First-principles data

CaCoN in P4<sub>2</sub>/mmc, tetragonal / r2SCAN+rVV10 / largest atomic moment 1.39 μB / magnetisation 0.00 T / lead of parallel spins over the best other order -239.2 meV per magnetic atom
CuBr in P63/mmc / r2SCAN+rVV10 / density 5.59 g/cm³ / energy above competing phases 89 meV/atom / cohesive energy 3.07 eV/atom [measured: CuBr (F-43m): density = 5.05 g/cm³, cohesive energy = 134.8 kcal/mol (298 K)]
Ba<sub>3</sub>W<sub>2</sub>O<sub>9</sub> in R-3c, rhombohedral / r²SCAN / density 7.36 g/cm³ / energy above competing phases 0 meV/atom / cohesive energy 6.32 eV/atom
W<sub>2</sub>MoSe<sub>6</sub> in Cmcm, orthorhombic / HSE / computed least direct gap 1.59 eV
dirhodium phosphide (Rh<sub>2</sub>P) in Fm-3m, cubic / r²SCAN / volume 14 Å³ per atom [measured: volume = 13.85 Å³/atom (diffraction)]
CsY4In5 in P4/mmm / GGA-PBE / density 5.88 g/cm³ / energy above competing phases 61 meV/atom / cohesive energy 3.30 eV/atom / states at Fermi level 0.54 per eV per atom
Ge(111) surface with a mixed 1:1:1 As/CN/P termination / GGA-PBEsol / grafting energy 0.313 eV per site
LiYTe<sub>2</sub> in P3m1, trigonal / r2SCAN+rVV10 / volume 31 Å³ per atom
Al<sub>2</sub>TeS<sub>2</sub> in Cmc2<sub>1</sub>, orthorhombic / HSE / computed band gap 3.1 eV
Rb<sub>2</sub>BaTe<sub>2</sub> in P-3m1, trigonal / r2SCAN+rVV10 / formation energy -1.5 eV per atom
TcAlGe in C2/c, monoclinic / r²SCAN / volume 14 Å³ per atom
W<sub>5</sub>Zn<sub>2</sub>C<sub>4</sub> in R3m, rhombohedral / r²SCAN / volume 12 Å³ per atom